Calculated properties

When an isolated sheet of WSe2 is calculated with HSE03, the ionization potential (IP) is 5.38 eV.

We ran r2SCAN meta-GGA on NiAs-type NiTe [P63/mmc] (+1% biaxial strain in the (0001) plane, other dimensions held) and found that its DOS within ~0.2 eV of E_F is 0.616 states/eV per atom, its mean carrier speed at the Fermi energy is 4.822 10⁵ m/s, its total energy per atom referenced to zero strain is 2.880 meV per atom and its average in-plane stress (tensile positive) is 2.466 GPa.

We ran PET-OMat-S (machine-learned potential) on L10 PtZn [P4/mmm, No. 123] (biaxially strained by +2% in the (001) plane) and found that its total energy per atom referenced to zero strain is 5.906 meV per atom and its average in-plane stress (tensile positive) is 3.133 GPa.

When Ba2CuSe3 [P-6] (at 4.5 GPa) is calculated with r2SCAN meta-GGA (remark: doubtful: the average over energy may be far from the value at the Fermi level itself, and can even change the other way), the DOS within ~0.2 eV of E_F is 0.959 states/eV per atom.

We ran DFT (PBEsol) on La3In4Ge [I4/mcm, No. 140] (biaxially strained by -0.75% in the (110) plane) and found that its calculated electronic band gap is 0.00 eV.

We ran DFT (PBEsol) on Mn2PAs [Pmn21] (+1.5% biaxial strain in the (001) plane) and found that its spin polarization near the Fermi level is -43.80 %, its highest spin moment of any atom is 1.598 Bohr magnetons, its total energy per atom referenced to zero strain is 4.921 meV per atom and its average in-plane stress (tensile positive) is 4.113 GPa.

When Ir3VO8 [Cmmm] (on the lattice of Nb3VO8) is calculated with vdW-DF-C09, the magnetic moment per atom is 0.03 μB per atom.

When CuGaO2 [P3m1, No. 156] (under biaxial strain of +1% in the (0001) plane, other dimensions fixed) is calculated with PBE+D3(BJ), the DOS within ~0.4 eV of E_F is 0.399 states/eV per atom, the spin polarization near the Fermi level is -19.06 % and the highest spin moment of any atom is 0.278 Bohr magnetons.

We ran r2SCAN meta-GGA on HfTiO4 [Pmc21] (remark: without LO-TO splitting) and found that its highest optical phonon frequency at Γ is 986 cm^-1.

We ran DFT (PBEsol) on TiWN [P3m1, No. 156] and found that its Debye temperature from elastic constants is 512.4 K.

We ran DFT (PBEsol) on LuYIn2O6 [Imm2, No. 44] and found that its enthalpy of formation is -2.49 eV/atom.

We ran DFT (PBE) on Hf3NbO8 [P-4m2, No. 115] (biaxially strained by +0.8% in the (110) plane) and found that its calculated electronic band gap is 0.00 eV.

When In3Ga4As7 [R3m, No. 160] is calculated with DFT (PBE), the calculated electronic band gap is 0.00 eV.

When an isolated sheet of Nb2Se3S (ε_biax = +1.5% in plane) is calculated with DFT (PBE), the DOS within ~0.2 eV of E_F is 0.858 states/eV per atom, the total energy per atom referenced to zero strain is 5.461 meV per atom and the average in-plane stress (tensile positive) is 1.729 N/m.

When Al2Cu [C2/m] is calculated with rSCAN, the DOS within ~0.2 eV of E_F is 0.262 states/eV per atom.

We ran rev-vdW-DF2 on C [Fmmm] (+2% uniaxial strain along [100]) and found that its cell length a is 2.516 Å, its b lattice parameter is 4.255 Å, its lattice parameter c is 6.675 Å, its theoretical density is 2.233 g/cc, its average nearest-neighbor distance is 1.423 Å and its d_min(C–first shell) is 1.423 Å. Measurements on C (Fmmm) find a = 2.456, b = 4.254, c = 6.696 Å (diffraction, on the paper's own axes). Measurements on unstrained C (phase not stated) find a density of 3.5 g/cm³ (293 K, higher of two allotrope values).

When GeSiC2 [P3m1, No. 156] (P3m1 configuration, 25% heteroatomic pairs) is calculated with PET-MAD-S 1.6 (machine-learned potential), the atomic volume is 11.1 A^3/atom.

When SnPtSe4 [C2/m, No. 12] (biaxially strained by -2.4% in the (100) plane) is calculated with PBE+D3(BJ), the atomic volume is 22.9 A^3/atom.

We ran DFT (PBE) on MnCoPtPd [Pmmm, No. 47] and found that its atomic volume is 14.0 A^3/atom.

When Co4NiSi10 [Immm, No. 71] (applied [100]–[001] shear of +3.6%) is calculated with DFT (PBEsol), the DOS within ~0.4 eV of E_F is 0.279 states/eV per atom, the total energy per atom referenced to zero strain is 2.560 meV per atom and the shear stress is 1.841 GPa.

When WPI [P-6m2] is calculated with optB88-vdW, the DOS within ~0.2 eV of E_F is 0.605 states/eV per atom.

We ran PBE+D3(BJ) on cinnabar (HgS) [P3221] (-1% biaxial strain in the (0001) plane) and found that its atomic volume is 23.5 A^3/atom. Experiment gives unstrained HgS (P3221) a volume of 23.55 Å³/atom (diffraction).

When TaNb3P4 [P1, No. 1] (Cm-ordered) is calculated with r2SCAN meta-GGA (remark: doubtful: it includes the strain energy of another functional's geometry), the total energy with respect to the C2-ordered phase is -0.013 meV per atom.

When SnGe [R-3m] is calculated with DFT (PBEsol), the DOS within ~0.2 eV of E_F is 0.177 states/eV per atom and the mean carrier speed at the Fermi energy is 5.297 10⁵ m/s.

We ran PBE+U on FeAl3B6O15 [R3] and found that its highest spin moment of any atom is 4.330 Bohr magnetons.

When face-centered cubic Mo is calculated with r²SCAN+rVV10, the DOS within ~0.2 eV of E_F is 1.237 states/eV per atom and the mean carrier speed at the Fermi energy is 5.488 10⁵ m/s.

When IrNi3Si4 [Pm] is calculated with MACE-MPA-0 (machine-learned potential), the atomic volume is 12.8 A^3/atom.

When Sc3GaAs4 [P3m1, No. 156] is calculated with DFT (PBEsol) (remark: without LO-TO splitting), the highest optical phonon frequency at Γ is 273 cm^-1.

When InScO3 [P63/mmc] (+0.75% biaxial strain in the (0001) plane) is calculated with DFT (PBEsol), the atomic volume is 12.8 A^3/atom.

When HfTiSi4 [Amm2, No. 38] (+1.2% strain applied along the [100] axis) is calculated with DFT (PBEsol), the cell length a is 3.642 Å, the b lattice parameter is 3.570 Å, the lattice parameter c is 13.85 Å, the theoretical density is 6.249 g/cc, the average nearest-neighbor distance is 2.531 Å and the d_min(Si–first shell) is 2.412 Å.

We ran r2SCAN meta-GGA on Pb6S5Se [C2/m, No. 12] (biaxially strained by +3% in the (001) plane) and found that its cell length a is 19.08 Å, its b lattice parameter is 4.377 Å, its lattice parameter c is 8.339 Å, its theoretical density is 7.314 g/cc, its average nearest-neighbor distance is 3.009 Å and its d_min(Pb–first shell) is 2.977 Å.

When YScInN3 [P3m1, No. 156] is calculated with DFT-LDA (remark: doubtful: it includes the strain energy of another functional's geometry), the enthalpy of formation is -1.44 eV/atom.